LaPO4 (P21/c) by BLYP -> volume 13.6 Å³/atom; vs experimental value: volume 12.79 Å³/atom (diffraction)
O1 S6 Sn2 Sr2 Zn1 (P-42₁m, No. 113) by revPBE -> volume 26.5 Å³/atom
Cu2ZnGeSe4 (I-4) by PBEsol -> volume 21.5 Å³/atom; vs experimental value: Cu2ZnGeSe4 (I-42m): volume 21.73 Å³/atom (diffraction)
α-Na₂MoO₄ by PET-OMATPES (a learned potential that was trained on r²SCAN), at its own relaxed structure and not DFT's -> volume 13.2 Å³/atom; vs experimental value: volume 13.50 Å³/atom (298 K, diffraction)
B2 C1 Lu1 Ni2 (I4/mmm, No. 139) by PBE0 -> volume 10.4 Å³/atom
As1 Sb1 (R3m, No. 160) by PBE -> volume 26.8 Å³/atom; vs experimental value: As1 Sb1 (R-3m): volume 25.35 Å³/atom (diffraction)
Ga3 Ge2 O10 Pr3 S3 (P-62c, No. 190) by LAK -> volume 16.0 Å³/atom
α-Cr by r²SCAN+D3 -> volume 12.7 Å³/atom; vs experimental value: volume 11.99 Å³/atom (diffraction)
Ag5 Cs1 Te3 (P4₂/mnm, No. 136) by PBE -> volume 28.6 Å³/atom; vs experimental value: volume 27.51 Å³/atom (diffraction)
calcite-type NiCO₃ by optB88-vdW -> volume 9.0 Å³/atom; vs experimental value: volume 8.98 Å³/atom (diffraction)
K2S (Fm-3m) by optB86b-vdW -> volume 33.1 Å³/atom; vs experimental value: volume 33.65 Å³/atom (diffraction)
α-quartz-type GaAsO4 (P3121) by r²SCAN+D4 -> volume 13.4 Å³/atom; vs experimental value: volume 13.63 Å³/atom (293 K, diffraction)
α-Ta by r²SCAN, at 300 K with vibrations -> volume 18.2 Å³/atom; vs experimental value: volume 18.01 Å³/atom (diffraction)
K2 Mo3 O10 (C2/c, No. 15) by PBE0 -> volume 17.1 Å³/atom; vs experimental value: volume 16.02 Å³/atom (diffraction)
monoclinic perovskite BiMnO₃ (C2/c, No. 15) by r²SCAN+D4 -> volume 12.1 Å³/atom
NaCl-type NaI by AM05 -> volume 34.5 Å³/atom; vs experimental value: volume 33.90 Å³/atom (diffraction)